CsSnClBr$_{2}$ in P4/mmm by PET-OMat-S (machine-learned potential) → heat of formation -1.5 eV atom⁻¹
VGeO$_{4}$ in Cmmm, m/n superlattice, m = 1, n = 1 by SevenNet-0 (machine-learned potential) → atomic volume 10 A^3/atom
NaLiTeSe in P3m1, 4 + 4 superlattice by PET-OMAD-S (machine-learned potential) → atomic volume 25 A^3/atom
zirconium monochloride, atomically thin sheet, bilayer, 0° twist, Cl atop Zr by LDA → calculated band gap 0.0 eV
CoNiCu$_{2}$ in P2/m, m/n superlattice, m = 1, n = 1 by PBE → atomic volume 11 A^3/atom
CsSnICl$_{2}$ in P4/mmm by PBE → orientationally averaged effective hole mass (harmonic average) 0.077 mₑ, shear modulus (VRH average) 8.87 GPa, E$_{VRH}$ 23.18 GPa, second-order elastic constant C$_{11}$ 45.66 GPa, second-order elastic constant C$_{12}$ 11.71 GPa, second-order elastic constant C$_{13}$ 6.22 GPa
Ti5Nb in Cm by MS2 → average DOS within approximately ±0.4 eV of the Fermi level 1.274 states/eV per atom
InGaSSe, sheet by r2SCAN+D3(BJ) → calculated band gap 1.7 eV
Ta$_{2}$MoWN$_{4}$ in P$\bar{6}$m2, m/n superlattice, m = 1, n = 1 by LDA → average DOS within approximately ±0.4 eV of the Fermi level 0.418 states/eV per atom
In$_{2}$Ga$_{4}$AsPSb$_{4}$ in P3m1, m/n superlattice, m = 1, n = 1 by PET-MAD-S 1.6 (machine-learned potential) → K$_{0}$ 52 GPa
platinum dioxide, atomically thin sheet, bilayer, one layer rotated by 180°, O directly above O by LDA → ionization potential (IP) 6.9 eV
TiCoPtCu in Pmmm by PBEsol → lattice parameter a 3.511 Å, lattice constant b 3.711 Å, lattice parameter c 3.888 Å, crystallographic density D$_{x}$ 11.98 g/cm³, avg. NN distance r$_{NN}$ 2.554 Å, mean separation ⟨d⟩ between cobalt and its 12 closest neighbors 2.620 Å
BiSbS$_{3}$, atomically thin sheet, bilayer, 0° twist, S atop Bi by LDA (remark: doubtful) → EA 5.3 eV
MnFeCoNi2 in Pm, 1 + 1 superlattice by LDA → magnetic moment per atom 1.6 μ_B/atom
TaNbN2 in P-6m2 by LDA → average DOS within approximately ±0.4 eV of the Fermi level 0.100 states/eV per atom
tantalum disulfide, atomically thin sheet, two monolayers stacked with a 180° twist, sulfur over hollow sites by r2SCAN → average DOS within approximately ±0.2 eV of the Fermi level 0.722 states/eV per atom
B2 CuPd in Pm-3m, 1 + 1 superlattice by vdW-DF-cx → Drude plasma energy ħω_p averaged over directions 5.956 eV, ρ$_{0λ}$ averaged over transport directions 9.246 10⁻¹⁶ Ω m²
Zn$_{4}$Se$_{2}$TeS in Pm, m/n superlattice, m = 1, n = 1 by SevenNet-l3i5 (machine-learned potential) → K$_{0}$ 55 GPa
Mg$_{2}$TeSe in P4/mmm, m/n superlattice, m = 3, n = 3 by PBE → atomic volume 24 A^3/atom
NbW2CrAsP in P4mm, 1 + 1 superlattice by PBE → average DOS within approximately ±0.4 eV of the Fermi level 0.577 states/eV per atom
BiSbSe$_{2}$Te, atomically thin sheet, bilayer, 0° twist, Se atop Te by HSE06 (remark: doubtful: the result may have an error that comes from the set-up or the analysis) → ionization potential (IP) 5.9 eV
CsCl-type CrFe, m/n superlattice, m = 1, n = 1 by SevenNet-0 (machine-learned potential) → atomic volume 11 A^3/atom
cadmium fluoride, atomically thin sheet, bilayer, 0° twist, F over deeper-lying F by HSEsol → EA 5.0 eV
bismuth(III) sulfide, atomically thin sheet, parallel bilayer, S-on-S stacking by PBE+D3(BJ) → EA 5.3 eV
Hf3Zr3C2N2 in R3, 1 + 1 superlattice by LDA → average DOS within approximately ±0.4 eV of the Fermi level 0.571 states/eV per atom
Al$_{2}$TeSe, atomically thin sheet, bilayer, 0° twist, Se atop Al by LDA (remark: doubtful) → EA 3.8 eV
WSSe, sheet, two layers, turned 180°, Se over S by HSE06@PBE (remark: doubtful) → ionization potential (IP) 6.0 eV
PtPdSi$_{2}$ in P2$_{1}$/m by PBE → mean separation ⟨d⟩ between platinum and its 10 closest neighbors 2.687 Å
cubic LaTiO3 in Pm-3m by PBE → crystallographic density D$_{x}$ 6.301 g/cm³, avg. NN distance r$_{NN}$ 2.141 Å, lattice parameter a 3.955 Å, mean separation ⟨d⟩ between titanium and its 6 closest neighbors 1.978 Å [experiment: a = 3.92 Å (diffraction)]
ZrSSe, sheet, two layers, turned 180°, Se over S by HSE06 (remark: doubtful) → ionization potential (IP) 6.1 eV
Ti$_{2}$AgCu in P4mm by MACE-MPA-0 (machine-learned potential) → heat of formation -0.1 eV atom⁻¹
indium monotelluride, atomically thin sheet, parallel bilayer, Te-on-Te stacking by PBE+D3 → EA 4.0 eV